[PBE0@PBE] ordered Mg₀.₅Zn₀.₅O (space group I4₁/amd, No. 141), (101)-oriented surface, slab thickness = 7.7 Å: ionization potential = 7.24 eV
[PW91] cadmium germanium nitride (CdGeN₂) (space group P3m1, No. 156), (11-20)-oriented surface, slab thickness = 8.2 Å: ionization potential = 4.90 eV
[r²SCAN+D3(BJ)] GaSe (space group C2/m), sheet, 3 layers: ionization potential = 5.23 eV [experiment: GaSe (P-6m2): ionisation energy = 5.4 eV (ultraviolet photoemission in ultrahigh vacuum)]
[HSE06@PBE] ordered Ga₀.₇₅Al₀.₂₅P₀.₇₅As₀.₂₅ (space group Cm, No. 8), (010)-oriented surface, slab thickness = 9.8 Å: ionization potential = 5.75 eV
[HSE03] magnesia (MgO), (001)-oriented surface, slab thickness = 6.3 Å: ionization potential = 6.16 eV [experiment: MgO (Fm-3m): ionisation energy = 9.1 eV (UPS)]
[PBE] alpha-quartz GeO2 (space group P3121), (0001) surface, 9.6 Å film: ionization potential = 8.25 eV
[HSE06] SnLi₂N₂ (space group P-3m1, No. 164), (11-20)-oriented surface, slab thickness = 6.5 Å: ionization potential = 5.08 eV
[PBE+D3(BJ)] Bi₃SbSe₂Te₄ (space group Pm, No. 6), 2D sheet, number of layers: 1 (remark: doubtful): ionization potential = 5.22 eV